Simulation summary

strontium titanate (P4mm, no. 99) was studied in HSE06 hybrid DFT, where its calculated Eg (direct) equals 3.799 eV. Experimentally, SrTiO3 (cubic perovskite, Pm-3m) has a smallest direct gap of 3.77 eV (single crystal, 300 K, spectroscopic ellipsometry).
InGa3N3Sb (P3m1, no. 156) (-2.4% (0001) biaxial strain, out-of-plane dimension fixed) was studied in r2SCAN meta-GGA, where its density of states within about 0.2 eV of the Fermi energy equals 0.112 states/eV per atom.
Within DFT-LDA, GeSb2S4 (R3m) (remark: without LO-TO splitting) is found to have a highest-frequency Γ mode without LO–TO splitting of 297 cm-1.
Within DFT (PBEsol), Pt3NiGe2Si2 (Pm, no. 6) ((001) in-plane biaxial strain of +1.5%) is found to have a d_max from Pt to its first coordination shell of 3.077 Å and a relative change in the (001) interplanar spacing of -1.561 %.
CoPt (Pm-3m, no. 221) was studied in EAM (force field) (remark: doubtful: the cell is unstable against strain in DFT), where its K0 equals 233 GPa.
Within DFT (PBE), CaMgCl4 (P4/mmm) is found to have an E_form of -2.12 eV/atom.
SrAl2TiO6 (I-42m) was studied in MACE-MPA-0+D3(BJ) (machine-learned potential), where its E_form equals -3.04 eV/atom.
Within SevenNet-l3i5 (machine-learned potential), Mn2Pd3Ag3 (I4mm, no. 107) (ε_[001] = +1.5%, uniaxial) is found to have a strain energy per atom of 0.817 meV per atom and a uniaxial stress (tension positive) of 1.121 GPa.
SnHf3Se8 (P-4) was studied in GLLB-SC, where its calculated band gap equals 2.45 eV.
Sr2InFeSi2 (Pnma, no. 62) was studied in DFT (PBE), where its E_form equals -0.24 eV/atom.
Mg2Cd2Se3Te (Pmm2, no. 25) was studied in SevenNet-l3i5 (machine-learned potential), where its K0 equals 41 GPa.
Cu2HgSiTe4 (Aem2, no. 39) was studied in PBE0, where its calculated band gap equals 1.56 eV.
Within DFT (PBEsol), galena (lead sulfide) (ε_[001] = -1.5%, uniaxial) (remark: without LO-TO splitting) is found to have a highest-frequency Γ mode without LO–TO splitting of 101 cm-1. In the lab, unstrained PbS (Fm-3m) shows a highest zone-centre phonon of 65.04 cm⁻¹ (300 K, zone-centre TO phonon).
TaC (P3m1) (at 6 GPa) was studied in r2SCAN meta-GGA, where its volume equals 13.6 A^3/atom. In the lab, TaC (Fm-3m) at ambient pressure shows a volume of 11.04 Å³/atom (diffraction).
CrNi3 (R-3m, no. 166) ((0001) in-plane biaxial strain of -2.4%) was studied in DFT (PBEsol), where its density of states within about 0.2 eV of the Fermi energy equals 1.460 states/eV per atom, its average vF equals 2.548 10⁵ m/s, its spin polarization near EF equals -27.25 % and its largest local magnetic moment (spin contribution) equals 0.370 μ_B.
Within DFT (PBE), La4PdNiO8 (C2/m, no. 12) (remark: not the ground state) is found to have an E_form of -2.47 eV/atom.
Within PET-OMat-S (machine-learned potential), Al2AsSb (R3m) is found to have a volume of 26.8 A^3/atom.
LiCuBi2S6 (R3, no. 146) was studied in DFT (PBE) (remark: without LO-TO splitting), where its highest-frequency Γ mode without LO–TO splitting equals 303 cm-1.
SiGe2N4 (P21/m, no. 11) (strained +4.5% in shear between [001] and [010]) was studied in HSE06@PBE, where its calculated Eg (direct) equals 4.166 eV.
Bi3Sb5 (Cm, no. 8) (Cm configuration, 58% heteroatomic pairs) was studied in SevenNet-l3i5 (machine-learned potential), where its K0 equals 39 GPa.
Pt5S4 (P21/c, no. 14) was studied in DFT (PBEsol), where its density of states within about 0.4 eV of the Fermi energy equals 0.310 states/eV per atom.
Within GFN1-xTB (tight binding), Ge (Ia-3) is found to have a volume of 22.6 A^3/atom. Experimentally, Ge (Fd-3m) has a volume of 22.64 Å³/atom (298 K, diffraction).
Within DFT (PBE), alpha′-Ag3In (Pm-3m) (remark: doubtful) is found to have a density of states within about 0.2 eV of the Fermi energy of 0.295 states/eV per atom.
TaW2Mo2C5 (P3m1, no. 156) (at a pressure of 4.5 GPa) was studied in PW91, where its density of states within about 0.2 eV of the Fermi energy equals 0.282 states/eV per atom.
Within DFT (PBEsol), LuTaO4 (Cmmm) is found to have a min. optical phonon freq. at Γ (imag. as negative) of -63.64 cm-1, an orientationally averaged electronic relative permittivity εr,∞ of 5.074 and an orientationally averaged refractive index in the long-wavelength limit of 2.252. As measured, LuTaO4 (M'-type fergusonite, P2/a, P2/c) has an electronic permittivity of 4.18 (ceramic, 300 K, infrared reflectivity fit).
Within DFT (PBEsol), Ti8CN3 (C222, no. 21) ((001) in-plane biaxial strain of +1%) is found to have a volume of 12.7 A^3/atom.
Within DFT (PBE), zirconium carbide (P63mc, no. 186) (starting from P63mc structure 2) (remark: doubtful: it includes the strain energy of another functional's geometry) is found to have an E_form of -0.38 eV/atom. In experiments on ZrC (Fm-3m), the formation enthalpy is -48.5 kcal/mol (298 K).
Within DFT-LDA, MoSSe (P3m1) (remark: doubtful: it includes the strain energy of another functional's geometry) is found to have an E_form of -0.90 eV/atom.
Within r2SCAN+rVV10, AlBN2 (Cm, no. 8) ((001) in-plane biaxial strain of +1%) is found to have a calculated Eg (direct) of 3.279 eV.
Within revPBE, Cd3B2Sn3C2 (P-6m2, no. 187) (remark: doubtful) is found to have a density of states within about 0.2 eV of the Fermi energy of 0.246 states/eV per atom.
lanthanum disilicate (Fd-3m, no. 227) was studied in HSE06 hybrid DFT, where its calculated Eg (direct) equals 5.484 eV.
Mg2GeO4 (Fd-3m) (+1% biaxial strain in the (110) plane) was studied in DFT (PBEsol), where its strain energy per atom equals 1.894 meV per atom and its average in-plane normal stress (+ tensile, − compressive) equals 3.417 GPa.